PBE+D3(BJ) gives ordered In0.25Ga0.75Se [P3m1] an a-axis length of 3.837 Å, a length of lattice vector c of 32.16 Å, a mass per unit volume of 5.183 g/cm^3 and a mean nearest-neighbor separation of 2.517 Å.
DFT (PBE) gives InPdLi2 [F-43m] (-1% uniaxial strain along [111]) an a-axis length of 6.397 Å, a mass per unit volume of 5.965 g/cm^3, a mean nearest-neighbor separation of 2.741 Å, a shortest Pd–neighbor distance in the first coordination shell of 2.737 Å, a distance from Pd to its farthest first-shell neighbor of 2.781 Å and an average Poisson strain of 0.247 %.
DFT (PBEsol) predicts that Cs6CoZnCl10 [I-42m] has an a-axis length of 9.126 Å, a length of lattice vector c of 14.29 Å, a mass per unit volume of 3.562 g/cm^3, a mean nearest-neighbor separation of 2.769 Å, a shortest Cl–neighbor distance in the first coordination shell of 2.221 Å and a distance from Cl to its farthest first-shell neighbor of 3.572 Å.
DFT (PBE) predicts that Al2Sc4YN7 [I4mm] has an a-axis length of 3.197 Å, a length of lattice vector c of 31.17 Å, a mass per unit volume of 4.386 g/cm^3, a mean nearest-neighbor separation of 2.110 Å, a shortest N–neighbor distance in the first coordination shell of 2.009 Å and a distance from N to its farthest first-shell neighbor of 2.465 Å.
DFT (PBEsol) gives Zr2PbO3 [P-6m2] (at 6 GPa) an a-axis length of 3.088 Å, a length of lattice vector c of 9.785 Å, a mass per unit volume of 8.992 g/cm^3, a mean nearest-neighbor separation of 2.292 Å, a shortest Pb–neighbor distance in the first coordination shell of 2.850 Å and a distance from Pb to its farthest first-shell neighbor of 3.088 Å.
DFT (PBE) gives T′-praseodymium cuprate an a-axis length of 3.970 Å, a length of lattice vector c of 11.92 Å, a mass per unit volume of 7.234 g/cm^3, a mean nearest-neighbor separation of 2.189 Å, a shortest Pr–neighbor distance in the first coordination shell of 2.342 Å and a distance from Pr to its farthest first-shell neighbor of 2.638 Å. In the lab, it shows a = 3.961, c = 12.22 Å (298 K, powder XRD).
PBE+D3(BJ) predicts that Al4Te2SeS [P3m1] (-3% biaxial strain in the (0001) plane) has an a-axis length of 3.740 Å, a length of lattice vector c of 16.78 Å, a mass per unit volume of 3.872 g/cm^3, a mean nearest-neighbor separation of 2.495 Å, a shortest Se–neighbor distance in the first coordination shell of 2.457 Å and a distance from Se to its farthest first-shell neighbor of 2.457 Å.
DFT (PBEsol) predicts that Tl2CaSi2 [P4mm] (+0.5% biaxial strain in the (110) plane) has an a-axis length of 4.489 Å, a length of lattice vector c of 7.129 Å, a mass per unit volume of 5.837 g/cm^3, a mean nearest-neighbor separation of 2.836 Å, a shortest Si–neighbor distance in the first coordination shell of 2.747 Å and a distance from Si to its farthest first-shell neighbor of 3.249 Å.
DFT (PBEsol) gives ordered ZnSe0.875Te0.125 [R3m] (-0.75% uniaxial strain along [0001]) an a-axis length of 4.034 Å, a length of lattice vector c of 78.28 Å, a mass per unit volume of 5.434 g/cm^3, a mean nearest-neighbor separation of 2.442 Å, a shortest Se–neighbor distance in the first coordination shell of 2.419 Å and a distance from Se to its farthest first-shell neighbor of 2.456 Å.
DFT (PBEsol) predicts that TiW3C2N2 [P3m1] (+1.6% uniaxial strain along [1-100]) has an a-axis length of 2.913 Å, a length of lattice vector c of 11.20 Å, a mass per unit volume of 13.29 g/cm^3, a mean nearest-neighbor separation of 2.157 Å, a shortest W–neighbor distance in the first coordination shell of 2.134 Å and a distance from W to its farthest first-shell neighbor of 2.226 Å.
DFT (PBEsol) gives WCeSr2S6 [P4/mmm] (at 2 GPa) an a-axis length of 4.912 Å, a length of lattice vector c of 9.854 Å, a mass per unit volume of 4.829 g/cm^3, a mean nearest-neighbor separation of 2.623 Å, a shortest W–neighbor distance in the first coordination shell of 2.346 Å and a distance from W to its farthest first-shell neighbor of 2.456 Å.
DFT (PBE) predicts that tetracalcium trialuminate [I-43m] has an a-axis length of 8.874 Å, a mass per unit volume of 2.520 g/cm^3, a mean nearest-neighbor separation of 1.885 Å, a shortest Al–neighbor distance in the first coordination shell of 1.771 Å and a distance from Al to its farthest first-shell neighbor of 1.771 Å. As measured, Ca4Al6O13 (I-43m) has a = 8.86 Å (sodalite type, single crystal, X-ray diffraction) and a density of 2.5 g/cm³ (sodalite type, single crystal, directly measured density).
DFT (PBEsol) predicts that Al4Ni3Co [R-3m] (-1.5% biaxial strain in the (0001) plane) has an a-axis length of 3.973 Å, a length of lattice vector c of 19.98 Å, a mass per unit volume of 6.256 g/cm^3, a mean nearest-neighbor separation of 2.437 Å, a shortest Co–neighbor distance in the first coordination shell of 2.438 Å and a distance from Co to its farthest first-shell neighbor of 2.489 Å.
DFT (r2SCAN) gives InCu2Ag [R-3m] (at 4.5 GPa) an a-axis length of 4.391 Å, a length of lattice vector c of 21.40 Å, a mass per unit volume of 9.753 g/cm^3, a mean nearest-neighbor separation of 2.615 Å and an average of the 14 shortest interatomic distances from the In site of 2.870 Å.
PBE+D3(BJ) predicts that ReSTe [R3m] (at 2 GPa) has an a-axis length of 3.216 Å, a length of lattice vector c of 19.30 Å, a mass per unit volume of 9.968 g/cm^3, a mean nearest-neighbor separation of 2.494 Å and an average of the 6 shortest interatomic distances from the Re site of 2.566 Å.
DFT (r2SCAN) predicts that SnMoS4 [Cmmm] (at 2 GPa) has an a-axis length of 7.969 Å, a cell parameter along the b axis of 8.069 Å, a length of lattice vector c of 3.867 Å, a mass per unit volume of 4.580 g/cm^3, a mean nearest-neighbor separation of 2.409 Å and a shortest S–neighbor distance in the first coordination shell of 2.363 Å.
DFT (PBE) predicts that spinel tricobalt tetrasulfide has an a-axis length of 9.289 Å, a mass per unit volume of 5.055 g/cm^3 and a mean nearest-neighbor separation of 2.165 Å. Experimentally, Co3S4 (Fd-3m) has a = 9.38 Å (D7_2) and a density of 4.85 g/cm³ (linnaeite).
DFT (r2SCAN) predicts that Ru4Pt2NiAl7 [P4mm] (-1.2% uniaxial strain along [110]) has an a-axis length of 3.006 Å, a length of lattice vector c of 20.54 Å, a mass per unit volume of 9.328 g/cm^3, a mean nearest-neighbor separation of 2.534 Å, a shortest Ru–neighbor distance in the first coordination shell of 2.505 Å and a distance from Ru to its farthest first-shell neighbor of 3.006 Å.
DFT (LDA) gives NbVGa6 [C2/m] an a-axis length of 9.269 Å, a cell parameter along the b axis of 3.699 Å, a length of lattice vector c of 7.396 Å, a mass per unit volume of 8.032 g/cm^3, a mean nearest-neighbor separation of 2.598 Å and a lattice angle β of the conventional cell of 113.5 degrees.
DFT (PBE) predicts that Si2P2O [Cmc21] (+1% biaxial strain in the (001) plane) has an a-axis length of 10.21 Å, a cell parameter along the b axis of 6.431 Å, a length of lattice vector c of 5.902 Å, a mass per unit volume of 2.300 g/cm^3, a mean nearest-neighbor separation of 1.909 Å and a shortest O–neighbor distance in the first coordination shell of 1.686 Å.
DFT (PBEsol) predicts that silica [C2/c] (-3% uniaxial strain along [010]) has an a-axis length of 8.980 Å, a cell parameter along the b axis of 4.823 Å, a length of lattice vector c of 8.748 Å, a mass per unit volume of 2.292 g/cm^3, a mean nearest-neighbor separation of 1.615 Å and a shortest O–neighbor distance in the first coordination shell of 1.610 Å. In experiments on unstrained SiO2 (amorphous, fused quartz glass), the density is 2.2 g/cm³ (293 K).
DFT (r2SCAN) gives AlIn2BN4 [Cm] an a-axis length of 11.40 Å, a cell parameter along the b axis of 3.190 Å, a length of lattice vector c of 5.618 Å, a mass per unit volume of 5.831 g/cm^3, a mean nearest-neighbor separation of 1.793 Å and a lattice angle β of the conventional cell of 115.6 degrees.
DFT (PBEsol) predicts that wurtzite AlN [P63mc] (+0.5% uniaxial strain along [1-100]) has an a-axis length of 3.124 Å, a length of lattice vector c of 4.978 Å, a mass per unit volume of 3.245 g/cm^3, a mean nearest-neighbor separation of 1.893 Å, a shortest Al–neighbor distance in the first coordination shell of 1.893 Å and a distance from Al to its farthest first-shell neighbor of 1.904 Å. In experiments on unstrained AlN (P63mc), a = 3.112, c = 4.98 Å. In experiments on unstrained AlN (hexagonal, P63mc), the density is 3.28 g/cm³.
DFT (PBE) gives alpha-Si3N4 [P31c] (at 3 GPa) an a-axis length of 7.799 Å, a length of lattice vector c of 5.654 Å, a mass per unit volume of 3.129 g/cm^3, a mean nearest-neighbor separation of 1.738 Å, a shortest Si–neighbor distance in the first coordination shell of 1.732 Å and a distance from Si to its farthest first-shell neighbor of 1.759 Å. As measured, Si3N4 (hexagonal, P31c) at ambient pressure has a = 7.748, c = 5.618 Å (298 K, hexagonal form with the longer c axis). As measured, Si3N4 (α, P31c) at ambient pressure has a density of 3.2 g/cm³ (ceramic, hot pressed).
rev-vdW-DF2 gives ordered Sn0.25Ge0.75Br2 [P-6m2] (-4.5% biaxial strain in the (0001) plane) an a-axis length of 3.746 Å, a length of lattice vector c of 29.85 Å, a mass per unit volume of 4.466 g/cm^3, a mean nearest-neighbor separation of 2.863 Å, a shortest Sn–neighbor distance in the first coordination shell of 2.968 Å and a distance from Sn to its farthest first-shell neighbor of 2.968 Å.
DFT (r2SCAN) predicts that Cu2Ir2MoW3 [Pm] (-3% biaxial strain in the (010) plane) has an a-axis length of 5.194 Å, a cell parameter along the b axis of 4.538 Å, a length of lattice vector c of 5.341 Å, a mass per unit volume of 17.39 g/cm^3, a mean nearest-neighbor separation of 2.585 Å and a shortest Cu–neighbor distance in the first coordination shell of 2.596 Å.
DFT (PBEsol) gives Al3La3N2O6 [Cm] (-2.4% uniaxial strain along [001]) an a-axis length of 12.11 Å, a cell parameter along the b axis of 5.874 Å, a length of lattice vector c of 6.985 Å, a mass per unit volume of 4.995 g/cm^3, a mean nearest-neighbor separation of 1.909 Å and a shortest Al–neighbor distance in the first coordination shell of 1.688 Å.
PBE+D3(BJ) gives AlBN2 [P-6m2] an a-axis length of 2.868 Å, a length of lattice vector c of 6.827 Å, a mass per unit volume of 2.246 g/cm^3, a mean nearest-neighbor separation of 1.656 Å, a shortest Al–neighbor distance in the first coordination shell of 1.656 Å and a distance from Al to its farthest first-shell neighbor of 1.656 Å.
PBE+U predicts that Ag2Cr6NaO12 [P-3] has an a-axis length of 9.282 Å and a length of lattice vector c of 3.032 Å.
PBE+D3(BJ) gives PbGa4Te7 [P-3m1] an a-axis length of 4.130 Å, a length of lattice vector c of 21.84 Å, a mass per unit volume of 7.100 g/cm^3, a mean nearest-neighbor separation of 2.857 Å, a shortest Te–neighbor distance in the first coordination shell of 2.773 Å and a distance from Te to its farthest first-shell neighbor of 3.187 Å.
DFT (PBE) predicts that Sc2Zn2CP2 [P-6m2] (-3.6% biaxial strain in the (0001) plane) has an a-axis length of 3.672 Å, a length of lattice vector c of 9.673 Å, a mass per unit volume of 4.331 g/cm^3, a mean nearest-neighbor separation of 2.235 Å, a shortest Sc–neighbor distance in the first coordination shell of 2.120 Å and a distance from Sc to its farthest first-shell neighbor of 2.836 Å.
DFT (r2SCAN) gives ordered Ga0.5Al0.5Sb [Cm] (+1.5% uniaxial strain along [010]) an a-axis length of 14.42 Å, a cell parameter along the b axis of 4.426 Å, a length of lattice vector c of 12.22 Å, a mass per unit volume of 4.797 g/cm^3, a mean nearest-neighbor separation of 2.665 Å and a shortest Ga–neighbor distance in the first coordination shell of 2.658 Å.